Compound & Symmetry & System & expt. & Functional & Remark & Result \\
\hline
monoclinic SnBa$_{5}$S$_{6}$ & C2/m, monoclinic & - & - & HSE06 & - & a-axis lattice constant 7.743 Å; b lattice parameter 13.41 Å; c 7.736 Å; density 4.376 g/cm^3; mean nearest-neighbour distance 3.105 Å; lattice parameter β (conventional cell) 109.5 ° \\
tetragonal silver tetraiodomercurate & P-42m, tetragonal & Al on the Hg site, 1 in 4 & - & r2SCAN & - & a-axis lattice constant 6.511 Å; c 6.343 Å; ⟨d⟩ from the doped site to its 4 NNs 2.577 Å; ΔV/V (per-atom volumes) -0.076 % \\
monoclinic Sn$_{8}$Ge$_{3}$Si$_{5}$ & Pm, monoclinic & P on the Si site (site 3 of 5), 1 in 10 & - & r2SCAN & - & a-axis lattice constant 8.623 Å; b lattice parameter 4.270 Å; c 12.72 Å; ⟨d⟩ from the doped site to its 4 NNs 2.503 Å; ΔV/V (per-atom volumes) 0.119 % \\
NaMgLaWO6 & C2/m & Sr substituting for Na, 1 in 4 & - & r2SCAN & - & a-axis lattice constant 7.813 Å; b lattice parameter 7.894 Å; c 7.866 Å; ⟨d⟩ from the doped site to its 4 NNs 2.623 Å; ΔV/V (per-atom volumes) 0.940 % \\
SnSiTe3 & P-31m & - & - & r2SCAN+rVV10 & - & a-axis lattice constant 7.106 Å; c 7.191 Å; density 5.593 g/cm^3; mean nearest-neighbour distance 2.589 Å; average spacing between neighboring layers 7.191 Å \\
L10 PtNi & P4/mmm, tetragonal & Ag on the Ni site, 25% Ag & - & r2SCAN & - & a-axis lattice constant 2.729 Å; c 3.743 Å; ⟨d⟩ from the doped site to its 12 NNs 2.701 Å; ΔV/V (per-atom volumes) 6.211 % \\
tetragonal Sr-Au-Zn-Sn compound SrAu₂ZnSn & I4̄m2 & copper-on-zinc substitution, 1 out of 5 & - & r2SCAN & - & a-axis lattice constant 4.413 Å; c 11.84 Å; ⟨d⟩ from the doped site to its 4 NNs 2.800 Å; ΔV/V (per-atom volumes) -0.564 % \\
Ti3Si4C7 & R3m & Al substituting for Si (site 4 of 4), 25% Al & - & r2SCAN & - & a-axis lattice constant 3.182 Å; c 56.43 Å; ⟨d⟩ from the doped site to its 4 NNs 2.016 Å; ΔV/V (per-atom volumes) 2.557 % \\
monoclinic tin carbide & P2/m, monoclinic & - & - & r2SCAN & - & a-axis lattice constant 4.688 Å; b lattice parameter 3.618 Å; c 5.902 Å; density 4.726 g/cm^3; mean nearest-neighbour distance 1.765 Å; mean Sn–neighbor distance (2 nearest neighbors) 2.189 Å \\
triclinic Ga$_{8}$TeSe$_{3}$S$_{4}$ & P1, triclinic & Br on the Se site (site 2 of 3), 1 in 6 & - & r2SCAN+D3(BJ) & - & a-axis lattice constant 3.719 Å; b lattice parameter 6.419 Å; c 16.46 Å; ⟨d⟩ from the doped site to its 3 NNs 2.718 Å; ΔV/V (per-atom volumes) 0.215 % \\
roquesite (copper indium sulfide) & - & Cr on the In site, 1 in 8 & - & r2SCAN & - & a-axis lattice constant 5.516 Å; c 10.97 Å; ⟨d⟩ from the doped site to its 4 NNs 2.346 Å; ΔV/V (per-atom volumes) -1.622 % \\
cubic MnIrBa$_{2}$O$_{6}$ & Fm-3m, cubic & - & - & r2SCAN & - & a-axis lattice constant 8.030 Å \\
tetragonal Sn$_{7}$MgO$_{8}$ & I4mm, tetragonal & Bi on the Sn site (site 4 of 7), 1 in 14 & - & r2SCAN+D3(BJ) & - & a-axis lattice constant 3.797 Å; c 37.32 Å; ⟨d⟩ from the doped site to its 4 NNs 2.247 Å; ΔV/V (per-atom volumes) -2.037 % \\
tetragonal Ir$_{2}$LaB$_{2}$N & I4/mmm, tetragonal & Pb on the Ir site, 1 in 10 & - & r2SCAN & - & a-axis lattice constant 3.888 Å; c 10.46 Å; ⟨d⟩ from the doped site to its 4 NNs 2.531 Å; ΔV/V (per-atom volumes) 2.990 % \\
tetragonal In$_{5}$AgS$_{4}$Se$_{4}$ & P-42m, tetragonal & - & - & r2SCAN & - & a-axis lattice constant 5.750 Å; c 11.68 Å \\
hexagonal Ir$_{3}$Mo & P6$_{3}$/mmc, hexagonal & - & a = 5.487, c = 4.385 Å (diffraction) & r2SCAN & - & a-axis lattice constant 5.504 Å; c 4.386 Å \\
AgCo4MnSe8 & F-43m & - & - & r2SCAN & - & a-axis lattice constant 10.20 Å; density 6.452 g/cm^3; mean nearest-neighbour distance 2.401 Å; mean Se–neighbor distance (4 nearest neighbors) 2.420 Å \\
orthorhombic CrMg$_{2}$SrN$_{4}$ & Pmn2$_{1}$, orthorhombic & O on the N site (site 1 of 3), 1 in 16 & - & HSE06 & - & a-axis lattice constant 7.212 Å; b lattice parameter 5.578 Å; c 5.392 Å; average distance from the impurity site to its closest neighbour 1.901 Å; ΔV/V (per-atom volumes) 0.092 % \\
cubic TaCoBa$_{2}$O$_{6}$ & Fm-3m, cubic & W on the Ta site, 1 in 4 & - & PBEsol & - & a-axis lattice constant 8.026 Å; ⟨d⟩ from the doped site to its 6 NNs 1.927 Å; ΔV/V (per-atom volumes) 5.141 % \\
orthorhombic Rb$_{2}$H$_{2}$SeO$_{2}$Cl$_{4}$ & Cmc2$_{1}$, orthorhombic & - & a = 10.342, b = 10.124, c = 9.158 Å (296 K, diffraction, on the paper's own axes) & PBEsol & - & a-axis lattice constant 10.44 Å; b lattice parameter 9.757 Å; c 9.222 Å \\
RuPtNi2Al4 & P4/mmm & - & - & r2SCAN & - & a-axis lattice constant 4.170 Å; c 5.844 Å \\
tetragonal SnSrLi$_{2}$Se$_{4}$ & I-42m, tetragonal & - & - & r2SCAN & - & a-axis lattice constant 7.041 Å; c 8.297 Å \\
Au7Ag3 & C2/m & - & - & r2SCAN & doubtful: the k-mesh, or the interpolation on it, may be too coarse & a-axis lattice constant 14.80 Å; b lattice parameter 4.068 Å; c 5.895 Å; lattice parameter β (conventional cell) 100.4 ° \\
rhombohedral Ge$_{4}$C & R-3m, rhombohedral & As on the Ge site (site 3 of 4), 1 in 24 & - & PBEsol & - & a-axis lattice constant 3.720 Å; c 45.86 Å; ⟨d⟩ from the doped site to its 4 NNs 2.485 Å; ΔV/V (per-atom volumes) 0.436 % \\
MnAl & P4/mmm & Ni substituting for Mn, 12.5% Ni & - & PBEsol & - & a-axis lattice constant 2.757 Å; c 3.303 Å; ⟨d⟩ from the doped site to its 12 NNs 2.623 Å; ΔV/V (per-atom volumes) -1.682 % \\
PtCu5 & Cm & - & - & r2SCAN & - & a-axis lattice constant 9.466 Å; b lattice parameter 2.694 Å; c 6.011 Å \\
ZrGeSSe3 & Cmc21 & - & - & HSE06+D3 & - & a-axis lattice constant 3.684 Å; b lattice parameter 15.26 Å; c 10.42 Å; density 4.908 g/cm^3; mean nearest-neighbour distance 2.395 Å; average spacing between neighboring layers 7.631 Å \\
trigonal Sn$_{4}$InCu$_{2}$Au & P-3m1, trigonal & Ni on the Cu site, 1 in 8 & - & r2SCAN & - & a-axis lattice constant 4.341 Å; c 10.72 Å; ⟨d⟩ from the doped site to its 8 NNs 2.680 Å; ΔV/V (per-atom volumes) -0.768 % \\
tetragonal GaPt$_{2}$Mg & P4/mmm, tetragonal & Ag on the Pt site, 1 in 16 & - & r2SCAN & - & a-axis lattice constant 4.073 Å; c 3.629 Å; ⟨d⟩ from the doped site to its 12 NNs 2.807 Å; ΔV/V (per-atom volumes) 0.792 % \\
orthorhombic potassium triniobate & Cmcm, orthorhombic & S on the O site (site 4 of 5), 3.12% S & - & HSE06 & - & a-axis lattice constant 3.770 Å; b lattice parameter 21.53 Å; c 9.134 Å; average distance from the impurity site to its closest neighbour 2.190 Å; ΔV/V (per-atom volumes) 1.712 % \\
triclinic Zn$_{7}$Ir$_{3}$ & P-1, triclinic & Ni on the Zn site (site 4 of 4), 1 in 21 & - & r2SCAN & - & a-axis lattice constant 3.871 Å; b lattice parameter 5.263 Å; c 7.086 Å; ⟨d⟩ from the doped site to its 12 NNs 2.637 Å; ΔV/V (per-atom volumes) -0.844 % \\
orthorhombic La$_{2}$BaS$_{4}$ & Cmcm, orthorhombic & - & - & r2SCAN & - & a-axis lattice constant 4.230 Å; b lattice parameter 13.96 Å; c 13.99 Å \\